First-principles data

With r²SCAN, we obtain for Cd2SeTe (P4/mmm) a computed E_g of 0.00 eV.
With HSE06, we obtain for a free-standing 2D crystal of Bi₂Te₃ a computed E_g of 1.44 eV.
Calculations on AlGa₂NAs₂ (Imm2, #44) with PW91 yield a computed E_g of 0.00 eV.
Calculations on AlScIn₂O₆ (P4/mmm, #123) (on the lattice of La2ScAlO6) with HSE06 yield a computed E_g of 0.00 eV.
Calculations on HfTiCrN₃ (Imm2, #44) (+1% biaxial strain in the (001) plane) with PBEsol yield a computed E_g of 0.00 eV.
Calculations on PbAgF₆ (P1̄, #2) with WC (remark: doubtful: it relaxed to a cell whose proportions differ from the given one's by over 8%) yield a computed E_g of 0.00 eV.
Calculations on CsTiOSe (Pmm2) with r²SCAN yield a computed E_g of 0.00 eV.
Calculations on WP2 (C2/m) (-0.8% uniaxial strain along [010]) with PBE yield a computed E_g of 0.00 eV. In experiments on unstrained WP2 (Cmc21), the band gap is 0 eV (a metal, no gap).
Calculations on TiAgAl2 (P4/mmm) with revPBE yield a computed E_g of 0.00 eV.
With vdW-DF, we obtain for ZrO2 (P42/nmc) a computed E_g of 3.95 eV. In experiments on it, the band gap is 5.8 eV (tetragonal).
Calculations on a free-standing 2D crystal of ordered Hf₀.₅Zr₀.₅SnTe₄ (+0.75% biaxial strain in its plane) with PBEsol yield a computed E_g of 0.00 eV.
Calculations on ordered Cd₀.₂₅Hg₀.₂₅Zn₀.₅S (P3m1, #156) (-3% biaxial strain in the (0001) plane, other dimensions held) with HSE06 yield a computed E_g of 1.74 eV.
With PBE, we obtain for Pb2HfNbO6 (P4mm) a computed E_g of 0.00 eV.
With LAK, we obtain for GaRu₃ (P6₃/mmc, #194) a computed E_g of 0.00 eV.
With PBEsol, we obtain for a free-standing 2D crystal of Hf₃S₄Se₂ a computed E_g of 0.74 eV.
With HSEsol, we obtain for Sr₃O₂S (P3̄m1, #164) a computed E_g of 3.19 eV.